crystal, space group, system, method, calculated E_g [eV], experimental value
trigonal SrP2O6, P-31m, -, DFT-PBEsol, 5.67, "SrP2O6 (amorphous): optical gap 6.8 eV (metaphosphate glass, thin sample, edge at 180 nm, VUV transmission edge)"
tetragonal TiNb2Sb, P4_2/mmc, -, HSEsol, 0.00, -
trigonal AsP, P-3m1, P = 6 GPa, HSE06+D3(BJ), 0.00, "P0.5As0.5 (alloy, Cmce) at ambient pressure: band gap 0.26 eV (absorption edge from polarised infrared reflection)"
trigonal AlSnSe3, P-31m, -, HSE06+D3(BJ), 0.99, -
cubic YAlF6, Fm-3m, "biaxial ε_∥ = +3%, (001) plane", DFT (LDA), 6.97, -
orthorhombic ordered Ga0.75Al0.25P0.75Sb0.25, Amm2, -, DFT (LDA), 0.36, -
trigonal BeS, P-3m1, cell parameters taken from BeSe, rVV10, 3.54, unstrained BeS (F-43m): band gap 5.5 eV
orthorhombic NbW2CN2, Amm2, -, DFT-HSE06, 0.00, -
Pt5SnSi, P4/mmm, -, DFT-r2SCAN, 0.00, -
monoclinic BeZn3S2Se2, Pm, -, DFT-HSE06, 2.90, -
triclinic As2OSeS, P1, "biaxial ε_∥ = -2.4%, (010) plane", HSE06+D3(BJ), 1.25, -
trigonal GeSiCSn, P3m1, -, DFT-HSE06, 0.00, -